DFT results

An I substitutional on S (I_S) (site 1 of 3) in Ga₄TeS₃ [Cm, #8] (sublattice concentration 1/12) was studied in vdW-DF3-opt1, where its calculated widest gap in the density of states around E_F equals 0.857 eV and its calculated E_LUMO − E_HOMO equals 0.000 eV. A Si substitutional on P (Si_P) (site 2 of 6) in Ga₂B₂P₃Sb [P1, #1] (sublattice concentration 1/12) was studied in DFT-r2SCAN, where its calculated widest gap in the density of states around E_F equals 0.217 eV and its calculated E_LUMO − E_HOMO equals 0.000 eV. Within DFT-r2SCAN, Si substituting for Ga in Ga2Te3 [I41md] (1 in 12) is found to have a calculated widest gap in the density of states around E_F of 0.782 eV and a calculated E_LUMO − E_HOMO of 0.000 eV. Measurements on undoped Ga2Te3 (sphalerite type, F-43m) find a band gap of 1.1 eV. Within HISS, rhombohedral BaTiO₃ [R3m, #160] is found to have a calculated widest gap in the density of states around E_F of 4.756 eV and a calculated E_LUMO − E_HOMO of 4.756 eV. In the lab, BaTiO3 (P4mm) shows a band gap of 3.2 eV. Within r2SCAN+rVV10, Pb₃SnSe₄ [P1̄, #2] is found to have a calculated widest gap in the density of states around E_F of 0.310 eV and a calculated E_LUMO − E_HOMO of 0.310 eV. Within DD-r2SCANH, Ca₃ZnMnO₆ [R3̄c, #167] (remark: not the ground state) is found to have a calculated widest gap in the density of states around E_F of 4.744 eV, a calculated E_LUMO − E_HOMO of 4.744 eV and a maximum atom-resolved spin moment of 2.759 Bohr magnetons. Experimentally, it has an ordered moment of 2.43 μB (for Mn, neutron powder diffraction). Ca₃As₂P [P6̄2m, #189] was studied in DFT-HSE06, where its calculated widest gap in the density of states around E_F equals 0.531 eV and its calculated E_LUMO − E_HOMO equals 0.531 eV. A Hf substitutional on Zr (Hf_Zr) in half-Heusler ZrPdGe [F4̄3m, #216] (sublattice concentration 1/8) was studied in DFT-HSE06, where its calculated widest gap in the density of states around E_F equals 0.873 eV and its calculated E_LUMO − E_HOMO equals 0.873 eV. SrMgH₄ [Cmc2₁, #36] was studied in M06-SX, where its calculated widest gap in the density of states around E_F equals 3.889 eV and its calculated E_LUMO − E_HOMO equals 3.889 eV. 3R beta-CuCNS [R3m, #160] was studied in DD-r2SCANH, where its calculated widest gap in the density of states around E_F equals 3.930 eV and its calculated E_LUMO − E_HOMO equals 3.930 eV. Measurements on it find a band gap of 3.6 eV (beta, hexagonal (rhombohedral), powder, UV-visible absorption). Within HSE12, a neutral Al self-interstitial (Alᵢ) in CsH₄AlO₂F₄ [C2/c, #15] (supercell of 24 atoms) is found to have a calculated widest gap in the density of states around E_F of 3.530 eV, a calculated E_LUMO − E_HOMO of 2.736 eV and a total magnetic moment per cell of 1 Bohr magnetons. Within DFT-PBEsol, BaAl₄SeS₆ [P1, #1] (far configuration) is found to have a calculated widest gap in the density of states around E_F of 2.674 eV and a calculated E_LUMO − E_HOMO of 2.674 eV.